With PET-OMat-S (machine-learned potential), we obtain for orthorhombic tantalum niobium chromium carbide (TaNbCrC3) (Imm2) (remark: without LO-TO splitting) a highest optical phonon frequency at Γ of 676 cm-1. Calculations on rhombohedral ordered Ga0.5In0.5P0.5Sb0.5 (R3m) (+0.8% uniaxial strain along [0001]) with PBEsol (remark: without LO-TO splitting) yield a highest optical phonon frequency at Γ of 326 cm-1. With PBEsol, we obtain for defect chalcopyrite mercury thiogallate (remark: without LO-TO splitting) a highest optical phonon frequency at Γ of 359 cm-1. Calculations on SnGeTe2 (R-3m) (+2.4% biaxial strain in the (0001) plane) with MACE-MPA-0 (machine-learned potential) (remark: without LO-TO splitting) yield a highest optical phonon frequency at Γ of 134 cm-1. Calculations on tetragonal ordered CdSe0.5Te0.5 (P-4m2) with PBE+D3(BJ) (remark: without LO-TO splitting) yield a highest optical phonon frequency at Γ of 170 cm-1. With SevenNet-l3i5 (machine-learned potential), we obtain for ZnV2P4O14 (P-1) (remark: without LO-TO splitting) a highest optical phonon frequency at Γ of 1270 cm-1. Calculations on tetragonal Ni2NBr (P-4m2) with PET-OMAD-S (machine-learned potential) (remark: without LO-TO splitting) yield a highest optical phonon frequency at Γ of 606 cm-1. With PBEsol, we obtain for monoclinic ordered CuIn0.5Ga0.5O2 (C2/m) (remark: without LO-TO splitting) a highest optical phonon frequency at Γ of 680 cm-1. With PBEsol, we obtain for tetragonal RbPbI2Br (P4/mmm) (at 4 GPa) (remark: without LO-TO splitting) a highest optical phonon frequency at Γ of 173 cm-1. With rigid-ion Morse (force field), we obtain for TiGeO4 (Cmmm) (remark: without LO-TO splitting) a highest optical phonon frequency at Γ of 929 cm-1. In experiments on Si0.5Ge0.5 (diamond-type random alloy, Fd-3m), the highest zone-centre phonon is 490 cm⁻¹ (film, 300 K, Raman scattering). Calculations on monoclinic ordered Si0.5Ge0.5 (Pm) (-1% uniaxial strain along [001]) with MACE-MPA-0 (machine-learned potential) (remark: without LO-TO splitting) yield a highest optical phonon frequency at Γ of 407 cm-1. Calculations on orthorhombic SnPbSi2O8 (Pmmm) with MACE-MPA-0 (machine-learned potential) (remark: without LO-TO splitting) yield a highest optical phonon frequency at Γ of 766 cm-1. Calculations on tetragonal intermetallic TaGa3 (I4/mmm) with PET-OMAD-S (machine-learned potential) (remark: without LO-TO splitting) yield a highest optical phonon frequency at Γ of 218 cm-1. With MACE-MPA-0 (machine-learned potential), we obtain for hexagonal hafnium niobium nitride (HfNb3N4) (P-6m2) (remark: without LO-TO splitting) a highest optical phonon frequency at Γ of 611 cm-1. Calculations on a sheet of WS2 (+0.8% uniaxial strain in its plane, at right angles to a shortest lattice vector) with PET-OMat-S (machine-learned potential) (remark: without LO-TO splitting) yield a highest optical phonon frequency at Γ of 425 cm-1. Calculations on 1T-tin(IV) selenide (-1.5% biaxial strain in the (0001) plane, other dimensions held) with LDA (remark: without LO-TO splitting) yield a highest optical phonon frequency at Γ of 252 cm-1. Calculations on trigonal gallium indium aluminum nitride (GaInAlN3) (P3m1) with PET-OMat-S (machine-learned potential) (remark: without LO-TO splitting) yield a highest optical phonon frequency at Γ of 622 cm-1. With PET-OMat-S (machine-learned potential), we obtain for a free-standing 2D crystal of tin(II) selenide (+1% biaxial strain in its plane) (remark: without LO-TO splitting) a highest optical phonon frequency at Γ of 196 cm-1. Calculations on trigonal europium cadmium zinc phosphide (EuCdZnP2) (P3m1) with MACE-MPA-0 (machine-learned potential) (remark: without LO-TO splitting) yield a highest optical phonon frequency at Γ of 267 cm-1. With EAM (force field), we obtain for cubic intermetallic MoNi2Al (Fm-3m) (remark: without LO-TO splitting) a highest optical phonon frequency at Γ of 276 cm-1. With LDA, we obtain for rhombohedral NiClI (R3m) (at 4 GPa) (remark: without LO-TO splitting) a highest optical phonon frequency at Γ of 247 cm-1. Calculations on tetragonal sodium scandium telluride (NaScTe2) (I4/mcm) with PET-OMat-S+D3(BJ) (machine-learned potential) (remark: without LO-TO splitting) yield a highest optical phonon frequency at Γ of 255 cm-1. With MACE-MPA-0 (machine-learned potential), we obtain for orthorhombic intermetallic W2CoAg (Pmmm) (remark: without LO-TO splitting) a highest optical phonon frequency at Γ of 192 cm-1. Calculations on tetragonal intermetallic Ag2PtZn (P4/mmm) with SevenNet-l3i5 (machine-learned potential) (remark: doubtful: it relaxed to a cell whose proportions differ from the given one's by over 8%; without LO-TO splitting) yield a highest optical phonon frequency at Γ of 181 cm-1. With PBE, we obtain for rhombohedral yttrium indium nitride (YInN2) (R-3m) (remark: without LO-TO splitting) a highest optical phonon frequency at Γ of 528 cm-1. Calculations on monoclinic HfGeSiO6 (P2) with MACE-MPA-0 (machine-learned potential) (remark: without LO-TO splitting) yield a highest optical phonon frequency at Γ of 997 cm-1. Calculations on orthorhombic intermetallic Fe2PtNi5 (Pmmm) with PET-OMat-S (machine-learned potential) (remark: without LO-TO splitting) yield a highest optical phonon frequency at Γ of 260 cm-1. Calculations on SnGeO4 (Cmmm) (+2.25% shear strain between [010] and [001]) with SevenNet-0 (machine-learned potential) (remark: without LO-TO splitting) yield a highest optical phonon frequency at Γ of 757 cm-1. Calculations on a sheet of BiSbTe3 (+4.5% biaxial strain in its plane) with SevenNet-0 (machine-learned potential) (remark: without LO-TO splitting) yield a highest optical phonon frequency at Γ of 145 cm-1. Calculations on trigonal ordered Cd0.5Hg0.5S0.5Se0.5 (P3m1) (-0.75% uniaxial strain along [11-20]) with PBE (remark: without LO-TO splitting) yield a highest optical phonon frequency at Γ of 233 cm-1. With MACE-MPA-0+D3(BJ) (machine-learned potential), we obtain for rhombohedral InSbSe2Te (R3m) (remark: without LO-TO splitting) a highest optical phonon frequency at Γ of 196 cm-1. With PET-OMat-S (machine-learned potential), we obtain for cubic nickel mercury oxide (Ni3HgO4) (Pm-3n) (remark: without LO-TO splitting) a highest optical phonon frequency at Γ of 467 cm-1.